Simulation summary

[DFT-r2SCAN] MgSb₄Sr₄Zn [Cm], +0.75% biaxial strain in the (001) plane: E(ε) − E(0) = 0.720 meV per atom, mean in-plane normal stress in the tension-positive convention = 0.490 GPa
[DSH] alpha-PbO2-type O₂Sn [Pbcn], -1.5% biaxial strain in the (100) plane: theoretical minimum direct band gap = 4.149 eV, median optical transition energy E_med = 12.16 eV [experiment: O2Sn (Pbcn): band gap 3.74 eV (film, optical transmission)]
[OFR2] B₄Co₃Fe [Pm], -0.75% uniaxial strain along [010]: DOS within ~0.2 eV of E_F = 0.430 states/eV per atom, spin polarization near the Fermi level = -43.97 %, highest spin magnetic moment among all atomic sites = 1.091 μB
[DFT-r2SCAN] CBr2Se4 [Pna21]: theoretical energy gap = 1.58 eV
[DFT-HSE06] AlNbW₂ [I4₁/amd] (remark: doubtful: it includes the strain energy of another functional's geometry): enthalpy of formation = 0.15 eV/atom
[DFT-HSE06] cubic O₃PbTi [Pm3̄m]: theoretical energy gap = 2.52 eV
[DFT-HSE06] GeLi₂Se₄Zn [Pmn2₁]: cell volume per atom = 23.4 Å³ per atom [experiment: GeLi2Se4Zn (Pc): volume 23.15 Å³/atom (296 K, diffraction)]
[DFT-r2SCAN] Sc4S [Cmce]: DOS within ~0.2 eV of E_F = 1.168 states/eV per atom